Task: estimate the r²SCAN result for Ba3O19V6 [P1, no. 1].
Answer: net magnetization 0.0 μB/atom

Task: estimate the r²SCAN result for KNaLiTlF6 [P21].
Answer: net magnetization 0.0 μB/atom

Q: What does r²SCAN give for Li2N4Zr3 [P3m1, no. 156]?
A: The E_form is -1.5 eV atom⁻¹.

Task: estimate the r²SCAN result for the (11-20) surface of ReB2-type WB2 [P63/mmc].
Answer: surface energy per unit area 3.6 J/m^2

Q: What does r²SCAN give for Ni7Pt2 [C2/m, no. 12]?
A: The highest magnetic moment on any atom is 0.93 μ_B, the saturation magnetisation μ_0M_s is 0.69 T, the spin polarization ratio at the Fermi energy (absolute value) is 64 % and the energy of the lowest non-ferromagnetic order relative to the ferromagnetic state is 21 meV per magnetic atom.

Measurements on ScVO4 (I41/amd) find an optical gap of 3.49 eV (77 K, lowest band of the luminescence excitation spectrum).
Q: What does G0W0@r²SCAN give for ScVO4 [P2/c]?
A: The computed Eg^G₀W₀ is 3.42 eV.

Q: What does r²SCAN give for Pt8Ru8Sc15Si [F-43m, no. 216]?
A: The net magnetization is 0.0 μB/atom.

Experiment gives CaF2 (Fm-3m) a formation enthalpy of -1228 kJ/mol, or -4.2425 eV/atom (fluorite, 298.15 K).
Task: estimate the r²SCAN+rVV10 result for cubic calcium fluoride.
Answer: E_form -4.3 eV atom⁻¹

Q: What does r²SCAN give for the (100) facet of thiospinel CuS4Ti2 [Fd-3m, no. 227] (slab: large)?
A: The DFT-r2SCAN adsorption energy of atomic hydrogen is 0.32 eV, the adsorption energy of OH calculated with the r²SCAN functional is -0.54 eV and the ΔE(H*) − ΔE(OH*) computed with r2SCAN is 0.87 eV.

Task: estimate the r²SCAN result for the (010) facet of Mg4Pd5Ti [Cmmm, no. 65].
Answer: surface energy per unit area 1.1 J/m^2

Q: What does r²SCAN give for C2CaOZr2 [P4/nmm, no. 129]?
A: The E_form is -1.7 eV atom⁻¹.

Task: estimate the HSE06 with spin-orbit coupling result for Ag3LiSe2 [Pn-3m, no. 224].
Answer: HSE06 band gap reduction due to spin-orbit coupling 0.13 eV

Q: What does r²SCAN+rVV10 give for FO3VZn [Pmn2_1, no. 31]?
A: The volume per atom is 10 Å³/atom.

Task: estimate the the study of a defect (r²SCAN, along one configuration coordinate) result for P_S in AlAsBeS4Zn3 [P2_1, no. 4].
Answer: Huang-Rhys factor of the defect 9.5 and acceptor-related photoluminescence bandwidth (room temperature) 0.33 eV

Task: estimate the r²SCAN+rVV10 result for Tl2Ag2HfTe4 [P42/mcm].
Answer: volume per atom 32 Å³/atom

Q: What does HSE06+D3 give for ClF2Sc [Pmmn, no. 59]?
A: The E_form is -3.5 eV atom⁻¹.

Task: estimate the HSE result for Ac2O4Zn [Pnma, no. 62].
Answer: computed Eg^dir 3.90 eV, computed band gap including spin-orbit coupling 3.75 eV, calculated density 7.37 g/cc and E_hull (compound itself excluded from the hull) 12 meV/atom

Q: What does r²SCAN give for CoCu2Fe3 [Pmma, no. 51]?
A: The E_form is 0.0 eV atom⁻¹.

Experimentally, Cu3PSe4 (Pmn21) has a band gap of 1.35 eV (optical band gap).
Task: estimate the HSE result for enargite-type copper selenophosphate.
Answer: computed Eg^dir 1.30 eV, computed band gap including spin-orbit coupling 1.25 eV, calculated density 5.37 g/cc and E_hull (compound itself excluded from the hull) -65 meV/atom

Task: estimate the HSE result for MgWN2 [P63/mmc].
Answer: computed Eg 1.6 eV

Task: estimate the r²SCAN+rVV10 result for LiAgMg2Pd(PO4)2(SO4) [C2/c].
Answer: B0 106 GPa

Q: What does r²SCAN give for GaGe7Nb8Rh8 [F-43m, no. 216]?
A: The calculated density is 8.48 g/cc, the E_hull (compound itself excluded from the hull) is 39 meV/atom, the cohesive energy per atom is 5.82 eV atom⁻¹ and the DOS(EF) is 0.41 per eV per atom.

Q: What does HSE give for As3Bi2O12Sb3 [P-1, no. 2]?
A: The computed Eg^dir is 3.65 eV.

Task: estimate the r²SCAN+U result for As2Co2O5 [C2, no. 5].
Answer: calculated density 3.52 g/cc and E_hull (compound itself excluded from the hull) 70 meV/atom